Computed values

Calculations on InTeBr [P21/c] with r2SCAN+rVV10 yield an average volume per atom of 34.7 Å³/atom. Experimentally, InTeBr (P21/c) has a volume of 34.31 Å³/atom (diffraction).
Calculations on O4RuTi [#65] with r2SCAN (remark: only rough, in a semimetal) yield an intermediate-to-maximum principal plasma frequency ratio of 0.92.
Calculations on Mg2SSe [#33] (temperature: 300) with Boltzmann equation in r2SCAN yield a r2SCAN direction-averaged lattice thermal conductivity κ_L at 300 K of 11.29 W m-1 K-1, a minimum principal component of κ_ph(300 K) from the BTE at the r²SCAN level of 10.53 W m-1 K-1, a ratio of κ_L in the most conductive direction to that in the least conductive at 300 K (Boltzmann transport, r²SCAN) of 1.18, a mean ratio of phonon line width to phonon frequency at 300 K (DFT-BTE, r2SCAN) of 0.79 % and a Wigner coherence term as a fraction of the total lattice thermal conductivity at 300 K (r2SCAN, Boltzmann transport) of 1.29 %.
Calculations on Al2Mg2S5 [#164] with r2SCAN yield an ε_∞ (r2SCAN) of 4.46.